Simulation summary

| formula | space group | case | method | result | experiment |
|---|---|---|---|---|---|
| Zn₁₇Lu₂ | R3̄m, no. 166 | Ga on the Zn site (Ga_Zn) (10-fold site), sublattice concentration 1/34 | DFT (PBEsol) | length of lattice vector a 8.751 Å; lattice parameter c 12.88 Å; mean distance between the dopant and its 10 nearest neighbours 2.601 Å; relative change in mean atomic volume 0.357 % | - |
| Ba4Zr2HfTiO12 | I4mm | N substituting for O (site 5 of 5), 8.33% N | r2SCAN meta-GGA | length of lattice vector a 8.261 Å; lattice parameter c 8.496 Å; mean distance between the dopant and its 2 nearest neighbours 2.163 Å; relative change in mean atomic volume 1.823 % | - |
| CoNiGeSi | Pmn21 | - | DFT (PBE) | length of lattice vector a 3.269 Å; unit-cell edge length b 5.309 Å; lattice parameter c 5.872 Å; volumetric mass density 7.115 g/cc; avg. NN distance r_NN 2.310 Å; minimum atomic pair distance r_min 2.265 Å | - |
| PbGe₇ | P3m1, no. 156 | - | DFT (PBE) | length of lattice vector a 4.168 Å; lattice parameter c 13.86 Å | - |
| ordered Sn₁.₅GeSi₀.₅N₄ | C2/m, no. 12 | - | DFT (PBEsol) | length of lattice vector a 10.44 Å; unit-cell edge length b 6.038 Å; lattice parameter c 6.093 Å | - |
| SnSSe | P2₁/m, no. 11 | - | r2SCAN+D3(BJ) | length of lattice vector a 6.118 Å; unit-cell edge length b 3.745 Å; lattice parameter c 6.473 Å; ∠(a, c) of the conventional cell 90.60 deg | - |
| ordered Cd₀.₂Zn₀.₈S | R3m, no. 160 | - | DFT (PBEsol) | length of lattice vector a 3.841 Å; lattice parameter c 47.58 Å; volumetric mass density 4.377 g/cc; avg. NN distance r_NN 2.335 Å; minimum atomic pair distance r_min 2.311 Å | - |
| mercury(II) sulfate (HgSO₄) | Pmn2₁, no. 31 | - | DFT (PBEsol) | length of lattice vector a 6.564 Å; unit-cell edge length b 4.820 Å; lattice parameter c 4.871 Å; volumetric mass density 6.392 g/cc; avg. NN distance r_NN 1.612 Å; minimum atomic pair distance r_min 1.481 Å | a = 6.581, b = 4.785, c = 4.821 Å (diffraction, on the paper's own axes), density = 6.47 g/cm³ |
| SnSi₅C₆ | P3m1, no. 156 | P on the C site (P_C) (site 6 of 6), sublattice concentration 1/24 | DFT-LDA | length of lattice vector a 3.170 Å; lattice parameter c 15.63 Å; mean distance between the dopant and its 4 nearest neighbours 2.177 Å; relative change in mean atomic volume 2.429 % | - |
| ditantalum carbide (Ta₂C) | - | film, in (101̄0) orientation,, ~8 Å thick | DFT (PBEsol) | length of lattice vector a 3.095 Å; unit-cell edge length b 4.921 Å; avg. NN distance r_NN 2.135 Å; thickness between the outermost atoms 6.695 Å | - |
| rock salt lutetium monosulfide | Fm3̄m, no. 225 | Zr on the Lu site (Zr_Lu), sublattice concentration 1/16 | DFT (PBEsol) | length of lattice vector a 5.299 Å; mean distance between the dopant and its 6 nearest neighbours 2.647 Å; relative change in mean atomic volume -0.443 % | - |
| rock-salt AlAs | Fm-3m | - | r2SCAN meta-GGA | length of lattice vector a 5.259 Å; volumetric mass density 4.653 g/cc; avg. NN distance r_NN 2.630 Å; minimum atomic pair distance r_min 2.630 Å | AlAs (zincblende, F-43m): density = 3.7 g/cm³ (298 K) |
| spinel zinc indate | Fd3̄m, no. 227 | Ge on the In site (Ge_In), 12.5% Ge doping | DFT (PBEsol) | length of lattice vector a 8.884 Å; mean distance between the dopant and its 6 nearest neighbours 1.976 Å; relative change in mean atomic volume -1.130 % | - |
| NiIrAs | P4/nmm, no. 129 | - | DFT (PBEsol) | length of lattice vector a 3.603 Å; lattice parameter c 6.075 Å | - |
| tetragonal perovskite lead titanium oxide | - | In on the Pb site (In_Pb), 25% In doping | DFT (PBE) | length of lattice vector a 3.829 Å; lattice parameter c 4.768 Å; mean distance between the dopant and its 4 nearest neighbours 2.290 Å; relative change in mean atomic volume -0.433 % | - |
| Hf3O | R-3c | Se substituting for O, 1 in 8 | DFT (PBE) | length of lattice vector a 5.646 Å; lattice parameter c 15.68 Å; mean distance between the dopant and its 6 nearest neighbours 2.513 Å; relative change in mean atomic volume 3.621 % | - |
| Sn₂GeHfO₈ | Pmmm, no. 47 | - | r2SCAN meta-GGA | length of lattice vector a 3.133 Å; unit-cell edge length b 6.614 Å; lattice parameter c 6.691 Å; volumetric mass density 7.385 g/cc; avg. NN distance r_NN 1.995 Å; mean bond length at the Hf site for 6-fold coordination 2.062 Å | - |
| Au₄NI | I4̄m2, no. 119 | - | r2SCAN meta-GGA | length of lattice vector a 7.307 Å; lattice parameter c 4.486 Å; volumetric mass density 12.88 g/cc; avg. NN distance r_NN 2.239 Å; minimum atomic pair distance r_min 2.116 Å | - |
| Zn₂Cd₃MgTe₆ | P3m1, no. 156 | - | DFT (PBEsol) | length of lattice vector a 4.471 Å; lattice parameter c 22.16 Å | - |
| Ga₂InAs₂Sb | Cm, no. 8 | with -1% equibiaxial strain parallel to (001) in the ordered crystal's frame | DFT (PBEsol) | length of lattice vector a 7.291 Å; unit-cell edge length b 12.54 Å; lattice parameter c 4.149 Å | - |
| permingeatite (Cu₃SbSe₄) | - | W on the Sb site (W_Sb), sublattice concentration 1/4 | r2SCAN meta-GGA | length of lattice vector a 5.653 Å; lattice parameter c 11.20 Å; mean distance between the dopant and its 4 nearest neighbours 2.375 Å; relative change in mean atomic volume -1.171 % | - |
| Zn4Sn2SiGeN8 | P1 | - | r2SCAN meta-GGA | length of lattice vector a 5.297 Å; unit-cell edge length b 5.604 Å; lattice parameter c 6.529 Å; volumetric mass density 6.099 g/cc; avg. NN distance r_NN 1.894 Å; mean bond length at the Sn site for 4-fold coordination 2.061 Å | - |
| NaTlGeF6 | F-43m | - | DFT (PBEsol) | length of lattice vector a 8.289 Å; volumetric mass density 4.829 g/cc; avg. NN distance r_NN 2.004 Å; minimum atomic pair distance r_min 1.825 Å | - |
| ordered Sn₀.₂Si₀.₈C | P3m1, no. 156 | As on the C site (As_C) (site 1 of 5), sublattice concentration 1/20 | DFT (PBEsol) | length of lattice vector a 3.217 Å; lattice parameter c 13.19 Å; mean distance between the dopant and its 3 nearest neighbours 2.264 Å; relative change in mean atomic volume 3.503 % | - |